Calculated properties

* Sr4Te3 in R-3m, no. 166, uniaxial [11-20] strain of +2%: r²SCAN E(ε) − E(0) 1.898 meV atom⁻¹, uniaxial normal stress (compression negative) 0.737 GPa
* AsSCl in P63mc, no. 186: rev-vdW-DF2 mean atomic volume 23 Å³/atom
* RuAgZnSn in F-43m, no. 216, at the lattice parameters of RuRhZnSn: r²SCAN mean NN distance 2.683 Å, average Ag-site bond length (8 nearest neighbors) 2.683 Å
* NbNiCuAl in F-43m, no. 216: PET-OMAD-S (machine-learned potential) longitudinal wave speed c_L in a polycrystal 5.378 km/s, polycrystalline transverse sound velocity 2.358 km/s, θ_D^el 333.9 K
* Ni3In2Bi in P-6m2, no. 187: PBEsol mean atomic volume 18 Å³/atom
* CsRbCdZn2O4 in Cm: MACE-MPA-0+D3(BJ) (machine-learned potential) mean atomic volume 17 Å³/atom
* TiRu5 in Cmmm, no. 65: PBEsol mean atomic volume 14 Å³/atom
* Te (tellurium) in P41, no. 76: LDA mean atomic volume 31 Å³/atom; vs expt.: Te (P3121): volume = 34.00 Å³/atom (diffraction)